Compound	Space group	Case	Functional	Remark	Result	expt.
CoAg2Al3	P3m1	-2% uniaxial strain along [1-100]	DFT (PBE)	-	net spin moment 0.09 μB/atom	-
NbSbCl	R3m	-	PBE+D3(BJ)	-	atomic volume 22.2 A^3/atom	-
hexagonal GeO2	-	-	DFT (r2SCAN)	-	incompressibility 41 GPa	bulk modulus = 42 GPa (single crystal, from measured single-crystal elastic constants)
SrHfO3	Imma	-1% uniaxial strain along [100]	HSE06@PBE	-	theoretical electronic band gap 5.85 eV	unstrained SrHfO3 (cubic perovskite, Pm-3m): band gap = 6.1 eV
ordered GeS0.5Se0.5	-	freestanding sheet, biaxial strain ε∥ = -1%	DFT (PBEsol)	-	IP 4.24 eV	-
NbMoS4	-	sheet	DFT (LDA)	-	DOS near EF (about ±0.2 eV) 0.451 states/eV per atom	-
La2RuAlO6	R-3	-0.5% [0001] uniaxial strain	DFT (PBEsol)	-	DOS near EF (about ±0.2 eV) 0.447 states/eV per atom; spin polarisation of the electronic states near the Fermi level -87.67 %; maximum site-projected spin moment 0.545 μ_B; strain-induced change in total energy 0.170 meV atom⁻¹; uniaxial stress σ (positive in tension) -0.894 GPa	-
Ba2PbSnO6	C2/m	-	HSE06@PBE	-	theoretical direct gap Eg,dir 1.002 eV	-
Fe3TlSe3	P63/m	-	PET-OMat-S (machine-learned potential)	without LO-TO splitting	highest-frequency Γ mode without LO–TO splitting 285 cm-1	-
AlGaNAs	Pmm2	-	PBE+D3(BJ)	-	DOS near EF (about ±0.2 eV) 0.184 states/eV per atom; average electron speed at the Fermi level 5.568 10⁵ m/s	-
CaCu2O2	I41/amd	-	MACE-MPA-0 (machine-learned potential)	-	atomic volume 13.6 A^3/atom	-
Pb2ZrTiO6	Pmm2	ε_biax = -0.5% in the (001) plane	DFT (r2SCAN)	-	atomic volume 13.8 A^3/atom	-
rock-salt SrTe	Fm-3m	-	GW (G0W0@PBE)	-	theoretical electronic band gap 2.74 eV	smallest direct gap = 3.6 eV (optical spectroscopy)
MgCd4O5	Cm	+2% uniaxial strain along [010]	DFT (PBEsol)	-	atomic volume 15.2 A^3/atom	-
InAl3Sb4	Amm2	+1% uniaxial strain along [001]	DFT (PBE)	-	electron effective mass m* 0.05 mₑ	-
Pb3Nb2SnO9	Cm	constrained to the Pb3Ti2SnO9 lattice	DFT (r2SCAN)	-	DOS near EF (about ±0.4 eV) 0.333 states/eV per atom	-
cubic perovskite CsCdF3	-	ε_biax = +2% in the (001) plane	DFT (r2SCAN)	doubtful	hole effective mass (harmonic mean over directions) 1.003 mₑ	-
MgSiO3	Cm	under an applied pressure of 2.5 GPa	DFT (r2SCAN)	-	unit-cell edge length a 11.99 Å; unit-cell parameter b 2.796 Å; cell length c 5.951 Å; density ρ 3.465 g/cm3; average nearest-neighbor distance 1.733 Å; min. Si–1NN distance 1.608 Å	MgSiO3 (enstatite, Pbca) at ambient pressure: density = 3190 kg/m³
La3Pt3Bi4	I-43d	-	PET-MAD-S 1.6 (machine-learned potential)	-	E_f -1.04 eV per atom	-
Zn2HgSeTe2	P3m1	-	Stillinger-Weber (force field)	-	Voigt–Reuss–Hill shear modulus 19.39 GPa; Hill Young's modulus EH 51.98 GPa; elastic constant C11 77.91 GPa; elastic constant C12 40.63 GPa; elastic constant C13 40.21 GPa; elastic constant C33 90.88 GPa	-
beta-cristobalite SiO2	I-42d	ε_biax = +0.5% in the (001) plane	SevenNet-0+D3(BJ) (machine-learned potential)	-	strain-induced change in total energy 0.073 meV atom⁻¹; average in-plane stress (tensile positive) 0.164 GPa	-
WS2	P63/mmc	ε_biax = +1% in the (0001) plane	PBE+D3(BJ)	-	unit-cell edge length a 3.186 Å; cell length c 12.10 Å; density ρ 7.742 g/cm3; average nearest-neighbor distance 2.414 Å; min. S–1NN distance 2.414 Å; longest S–X distance (X = first-shell neighbor) 2.414 Å	unstrained WS2 (tungstenite, P63/mmc): a = 3.154, c = 12.362 Å, density = 7.75 g/cm³
cubic BaZrO3	Pm-3m	+3% biaxial strain in the (001) plane	hybrid DFT (HSE06)	-	theoretical electronic band gap 4.34 eV	unstrained BaZrO3 (cubic perovskite, Pm-3m): band gap = 5.33 eV
ordered Cd0.5Zn0.5Te	P-4m2	ε_biax = -2% in the (001) plane	HSE06@PBE	-	theoretical electronic band gap 1.46 eV	-
AgZn2GaO4	P2/m	-	DFT (PBEsol)	-	theoretical direct gap Eg,dir 0.896 eV	-
ordered W0.5Mo0.5Te2	-	freestanding sheet	PET-MAD-S 1.6+D3(BJ) (machine-learned potential)	-	average in-plane Young's modulus of the sheet 72.53 N/m	-
KAuMnS2	I-4m2	-	PW91	not the ground state	electron effective mass m* 0.17 mₑ	-
Li3In	Fm-3m	-	DFT (PBE)	-	incompressibility 25 GPa	-
BaGe	P63/mmc	NiAs-type starting geometry	DFT (LDA)	doubtful	unit-cell edge length a 4.036 Å	-
CdHgSSe	P3m1	-	DFT (LDA)	-	lowest Γ-point phonon frequency excluding acoustic modes (imaginary reported as negative) 23.70 cm-1	-
BaPI	Cc	ε_biax = -2.4% in the (100) plane	HSE06@PBE	-	theoretical electronic band gap 0.72 eV	-
Y3Si6N11	P4bm	under an applied pressure of 4.5 GPa	DFT (r2SCAN)	-	electron effective mass m* 1.91 mₑ	-